Simulation summary

We ran PBEsol+SOC on a sheet of MgSiS3 and found that its mean density of states in a window of roughly ±0.2 eV centred on EF is 0.326 states/eV per atom. When a sheet of WPI (-1.5% biaxial strain in its plane) is calculated with LDA (remark: doubtful), the mean density of states in a window of roughly ±0.2 eV centred on EF is 0.630 states/eV per atom. We ran rev-vdW-DF2 on SnSiTe (#129) (+1.6% (001) biaxial strain) and found that its mean atomic volume is 27.0 Å³ per atom. When TiSn2SSe5 (#156) is calculated with r²SCAN+D3(BJ), the a-axis length is 3.716 Å, the c is 18.32 Å, the ρ_calc is 5.399 g/cm^3, the avg. NN distance rNN is 2.630 Å, the shortest bond length from Se to its first coordination sphere is 2.588 Å and the longest center-to-vertex distance in the Se coordination polyhedron is 2.683 Å. We ran PBE on Au4AgIn2Sn (#25) (remark: doubtful: the k-mesh, or the interpolation on it, may be too coarse) and found that its mean density of states in a window of roughly ±0.2 eV centred on EF is 0.323 states/eV per atom. We ran RPBE on a sheet of Sn2S2SeTe (remark: doubtful: it includes the strain energy of another functional's geometry) and found that its E_form is -0.23 eV/atom. When K2Sb2ZrS6 (#147) is calculated with MACE-MPA-0 (machine-learned potential) (remark: without LO-TO splitting), the maximum zone-center phonon frequency (no LO-TO splitting) is 297 cm^-1. We ran r2SCAN on Ti2IrNiSi2 (#11) and found that its mean density of states in a window of roughly ±0.4 eV centred on EF is 0.613 states/eV per atom. When CsLaNb2O7 (#123) is calculated with PBEsol, the theoretical lowest direct band-gap energy E_dir is 1.789 eV. We ran r2SCAN on rock-salt AlN ((111) biaxial strain, ε∥ = +1.6%, ε⊥ = 0) and found that its lowest q = 0 optical phonon frequency ν_opt (minus sign if imaginary) is 431.5 cm^-1. We ran LAK on YInN2 (P4/mmm) and found that its mean atomic volume is 14.1 Å³ per atom. We ran PBE on ordered Hf0.25Zr0.75O2 (#38) (uniaxial strain ε = +1% along [100]) and found that its theoretical lowest direct band-gap energy E_dir is 4.175 eV. We ran PBEsol on ordered NbAs0.5P0.5 (#8) (uniaxial strain ε = -3% along [100]) and found that its mean atomic volume is 16.1 Å³ per atom. When rock-salt PbSe (#225) is calculated with GW (G0W0@PBE), the theoretical band gap Eg is 0.59 eV. In experiments on it, the band gap is 0.27 eV (powder, diffuse reflectance). We ran PBE on SnGe2STe2 (#8) (uniaxial strain ε = +2% along [010]) and found that its mean atomic volume is 27.9 Å³ per atom. We ran MACE-MPA-0 (machine-learned potential) on ordered Zr0.5Ti0.5O2 (#12) and found that its lowest q = 0 optical phonon frequency ν_opt (minus sign if imaginary) is 74.73 cm^-1. When Ga3AlP3Sb (#25) is calculated with GFN1-xTB (tight binding), the ΘD (elastic) is 318.4 K. When Sn2Pd3Ge (#166) is calculated with LDA, the mean density of states in a window of roughly ±0.2 eV centred on EF is 0.427 states/eV per atom. We ran SevenNet-0 (machine-learned potential) on Ta3VC4 (Pm-3m) and found that its E_form is -0.54 eV/atom. We ran GW (G0W0@PBE) on cubic SrTiO3 (Pm-3m) (+0.8% biaxial strain in the (001) plane) and found that its theoretical band gap Eg is 3.32 eV. In the lab, unstrained SrTiO3 (perovskite, Pm-3m) shows a band gap of 3.25 eV (indirect). When zinc-blende HfC (uniaxial strain ε = +1.2% along [111]) is calculated with SevenNet-l3i5+D3(BJ) (machine-learned potential) (remark: without LO-TO splitting), the maximum zone-center phonon frequency (no LO-TO splitting) is 484 cm^-1. When MoSiC2 (#186) is calculated with SCAN, the mean density of states in a window of roughly ±0.2 eV centred on EF is 0.401 states/eV per atom. We ran PBEsol on Ba2CuO2Br (#166) (in the Sr2CuO2Br lattice) and found that its lowest q = 0 optical phonon frequency ν_opt (minus sign if imaginary) is 52.80 cm^-1. When a sheet of ordered Ge0.25Sn0.75O is calculated with PBEsol, the E_vac − E_VBM is 5.46 eV.